Simulation summary

Task: estimate the PET-MAD-S 1.6 (machine-learned potential) result for BaLiSeF [P4/nmm, tetragonal].
Answer: second-order elastic constant C44 31.19 GPa, Hill-averaged Poisson ratio 0.246, longitudinal wave speed c_L in a polycrystal 4.058 km s⁻¹, transverse acoustic velocity v_T in polycrystalline form 2.356 km s⁻¹ and Debye characteristic temperature from elastic data 279.3 K

Q: What does HSE give for RhAgCu6 [Pmm2, orthorhombic]?
A: The calculated band-gap energy is 0.00 eV.

Task: estimate the LDA result for CoSn [Pm-3m, cubic] (in the CoAl lattice).
Answer: second-order elastic constant C44 193.1 GPa, Hill-averaged Poisson ratio 0.390, longitudinal wave speed c_L in a polycrystal 7.056 km s⁻¹, transverse acoustic velocity v_T in polycrystalline form 2.992 km s⁻¹ and Debye characteristic temperature from elastic data 455.0 K

Task: estimate the sX-LDA result for Mg2Sc2Cu [I4/mmm, tetragonal].
Answer: calculated band-gap energy 0.00 eV

Q: What does PBEsol+DMFT give for W3MoSi2 [Fmm2, orthorhombic]?
A: The highest long-lived on-site d-electron moment in the paramagnetic (PM) phase is 0.085 μB, the largest instantaneous d-shell moment m_inst is 1.744 μB and the quasiparticle mass enhancement factor m*/m_b is 1.033.

Task: estimate the mBJ result for Y2SiWO8 [I-4, tetragonal] (remark: doubtful).
Answer: orientationally averaged effective hole mass (harmonic average) 4.667 m0

Q: What does GGA-PBEsol give for GaO [Imm2, orthorhombic]?
A: The average electron effective mass is 0.23 m0.

Task: estimate the GGA-PBEsol result for In2F3 [C2/m] (remark: without LO-TO splitting).
Answer: top zone-centre optical mode 372 cm^-1

Q: What does TM give for orthorhombic AgCNS [Pnnm] (+1% biaxial strain in the (001) plane)?
A: The calculated band-gap energy is 2.34 eV.
In experiments on AgCNS (C2/c), the band gap is 3.4 eV (powder, nanostructure, diffuse reflectance).

Q: What does r²SCAN give for Sr2Y2O5 [P4/mmm]?
A: The crystal density is 4.731 g/cm3, the average nearest-neighbor distance is 2.315 Å, the a-axis length is 4.319 Å, the cell parameter along the c axis is 8.148 Å and the mean distance between the yttrium site and the 5 closest atoms is 2.175 Å.

Task: estimate the HSE result for ScAl6GaN8 [P3m1, trigonal] (under uniaxial strain of +1.2% in the [0001] direction).
Answer: calculated band-gap energy 3.86 eV

Task: estimate the PET-OMat-S (machine-learned potential) result for Hg2GeSiP4 [I-4, tetragonal].
Answer: lowest optical phonon frequency at Γ (imaginary shown as negative) 42.27 cm^-1